{"compound": "WIr5", "space_group": "Cmmm", "method": "DFT-HSE06", "energy of formation [eV per atom]": -0.3}
{"compound": "WGe", "space_group": "P4/nmm", "method": "vdW-DF3-opt2", "volume [Å³ per atom]": 15}
{"compound": "ScNi4Cu", "space_group": "F-43m", "method": "DFT-r2SCAN", "lowest optical phonon at the zone centre (negative if imaginary) [cm⁻¹]": 123.5}
{"compound": "MgZnO2", "space_group": "P-4m2", "system": "-1% biaxial strain in the (001) plane", "lab value": "MgZnO2 (alloy, P63mc): band gap = 4.5 eV (film)", "method": "vdW-DF-C09", "computed smallest direct gap [eV]": 1.764}
{"compound": "Nb2Mn", "space_group": "I4/mcm", "method": "PBEsol+SOC", "net moment [μB per atom]": 0.3}
{"compound": "ordered Mg0.25Zn0.75S0.25Se0.75", "space_group": "P3m1", "method": "DFT-PBEsol", "volume [Å³ per atom]": 22}
{"compound": "Mg6SeTe5", "space_group": "R3", "method": "MACE-MPA-0+D3(BJ) (machine-learned potential)", "energy of formation [eV per atom]": -0.9}
{"compound": "Ti3Zn2Ga", "space_group": "P4/mmm", "system": "-0.75% biaxial strain in the (001) plane", "method": "WC+SOC", "density of states within about 0.2 eV of the Fermi level [states/eV per atom]": 0.968}